Calculated properties

formula  symmetry  case  expt.  method  remark  result
LaRuSi(001) surface  P4/nmm  -  -  r2SCAN+rVV10  -  surface energy γ 0.58 J/m2
fluorite-type lead(IV) oxide(111) surface  -  -  -  r2SCAN+rVV10  -  E_vac − EF 7.19 eV
KRhP  P4/nmm  -  -  vdW-DF3-opt2  -  net spin moment 0.00 μ_B/atom
defect chalcopyrite HgGa2S4  I-4  -  band gap 2.84 eV  DD-r2SCANH with spin-orbit coupling  -  calculated band gap Eg 3.05 eV
Ir₂Si(210) surface  Fm3̄m  -  -  DFT (PBE)  -  E_vac − EF 5.26 eV
Li₆SnGe₂O₉  C2  -  -  DFT (r2SCAN)  -  shallow-donor binding energy in the hydrogenic effective-mass approximation 48.31 meV; static dielectric constant for point-charge screening 14.3
marcasite-type ruthenium diantimonide  Pnnm  -  density 9.063 g/cm³ (loellingite, 298 K)  DFT (PBE)  -  ρ 8.73 g/cm^3; energy relative to the most stable decomposition products -121 meV atom⁻¹; atomisation energy per atom 4.27 eV per atom; density of states at the Fermi level 0.03 per eV per atom
Cd(IO3)2  C2/c  -  -  r2SCAN+rVV10  -  net spin moment 0.00 μ_B/atom
Si grown at 1200 °C and doped with B to 10^19.83 cm⁻³  -  -  -  VASP (PBEsol)  -  log10 hole carrier concentration (cm-3) 19.83; thermal ionisation energy of the acceptor 0.0263 eV; log10 concentration at the solubility limit (at./cm³) 20.22; supersaturation Δμ -0.145 eV
Na₂BeO₂ (sodium beryllate)  P2₁/c  -  -  DFT (r2SCAN)  -  formation enthalpy -2.08 eV per atom
NiPdBi₂  P3̄m1  -  -  DFT (r2SCAN)  -  formation enthalpy -0.13 eV per atom
NbSe2Cl2  P-1  -  -  hybrid DFT (HSE06)  -  calculated minimum vertical gap between the valence and conduction bands 1.93 eV
breithauptite (nickel antimonide)  P6₃/mmc  (202̄1) surface, different surface termination, without spin polarization  -  DFT (PBE)  -  surface energy γ 0.92 J/m2
Rb₂LiScCl₆  Fm3̄m  -  -  hybrid DFT (HSE06)  -  calculated band gap Eg 5.35 eV
4H-SiC crystal grown in hydrogen (10^−1 bar, 1725 °C, anion share 0.9) with Al incorporated at 10^18.8 cm⁻³  -  -  -  VASP (PBEsol)  hydrogen from H2 or its compound with the anion, whichever gives it the lower chemical potential; in holes, at the solubility limit  log₁₀(doping limit/cm⁻³) 19.90
Ba2Rh9B6  P6/mmm  -  -  DFT (PBE)  -  formation enthalpy -0.46 eV per atom
Rb₂RaH₄  I4̄2d  -  -  DFT (PBEsol)  -  net spin moment 0.00 μ_B/atom
CdCo₂O₄ (cadmium cobaltite)  Fd3̄m  -  -  hybrid DFT (HSE06)  -  calculated minimum vertical gap between the valence and conduction bands 3.87 eV
RbInO₂  R3̄m  -  -  hybrid DFT (HSE06)  -  calculated band gap Eg 3.62 eV
K₂BaTe₂(401̄) surface  C2/m  -  -  r2SCAN+rVV10  perhaps lowered by a distortion  surface energy γ 0.26 J/m2
BaPt2As2  P4/nmm  (100) surface  -  DFT (r2SCAN)  -  surface energy γ 0.58 J/m2
silicon dimer functionalized with H₂N– (left) and –CH₃ (right) at a strain of +1.5%  -  -  -  Quantum ESPRESSO (PBE, equivalent core)  -  shift in 2p binding energy of the Si atom on the left 0.63 eV; 2p core-level shift (CLS) of the right-hand silicon atom 0.28 eV
Mg3BN3  P63/mmc  -  density 2.4 g/cm³ (hexagonal, Mg3BN3(I), low-pressure phase, calculated from lattice parameters)  DFT (r2SCAN)  -  ρ 2.41 g/cm^3; energy relative to the most stable decomposition products 16 meV atom⁻¹; atomisation energy per atom 4.71 eV per atom
LiIr₃(0001) surface  P6̄m2  -  -  DFT (PBE)  -  E_vac − EF 2.02 eV